First-principles data

According to PBE0, BiTeCl in No. 186 (+1.6% equibiaxial strain in (0001)) has a computed electronic band gap of 2.21 eV. Measurements on unstrained BiTeCl (polar hexagonal layered, P63mc) find a band gap of 0.7 eV (optical spectroscopy). According to DFT (PBE), trigonal Te in No. 152 (-1% equibiaxial strain in (0001)) has an atomic volume of 34.6 Å3/atom. Measurements on unstrained Te (P3121) find a volume of 34.00 Å³/atom (diffraction). According to PBE+U, the magnesium cobalt chromium oxide MgCoCr4O8 in No. 216 has an atomic volume of 10.9 Å3/atom. According to SevenNet-0 (machine-learned potential), intermetallic NiFe in No. 166 (+1% equibiaxial strain in (0001)) has an energy relative to the unstrained structure of 2.340 meV/atom and an average in-plane normal stress (+ tensile, − compressive) of 3.221 GPa. According to r2SCAN meta-GGA, CaIrS2O in No. 63 (at a pressure of 10 GPa) has a longest Ir bond length in the first coordination shell of 2.315 Å and a ΔV/V of -8.526 %. According to PBE+D3(BJ), Ba3CdF8 in Pm-3m has an enthalpy of formation of -3.45 eV atom⁻¹. At the DFT (PBEsol) level, cubic SnTe shows an atomic volume of 31.1 Å3/atom. Experimentally, it has a volume of 31.45 Å³/atom (diffraction). At the DFT (PBE) level, ordered Hf0.5Ti0.5Ge in No. 51 (-2.4% uniaxial deformation along [001]) (remark: doubtful) shows an energy relative to the unstrained structure of 3.049 meV/atom and an axial stress under uniaxial loading (tensile positive) of -2.326 GPa. According to AM05, the lutetium thallium telluride LuTlTe2 in No. 140 has a CBM effective mass of 0.26 m_e. At the PET-MAD-S 1.6 (machine-learned potential) level, ordered Sn0.5Ge0.5Te in No. 123 shows an atomic volume of 29.7 Å3/atom. At the DFT (PBE) level, In2NSb in No. 31 shows a mass per unit volume of 6.289 g/cm3, an average nearest-neighbor distance of 2.361 Å, a unit-cell parameter a of 3.951 Å, a lattice constant b of 8.567 Å, a lattice constant c of 5.701 Å and a mean bond length between the N site and its 4 nearest neighbours of 2.249 Å. At the PW91 level, the zirconium chromium nitride ZrCrN2 in No. 123 shows an average DOS within approximately ±0.2 eV of the Fermi level of 0.348 states/eV per atom, an average band velocity magnitude at EF of 5.832 10⁵ m/s, a DOS spin polarization near EF of 15.45 % and a maximum local spin moment of 2.579 μB.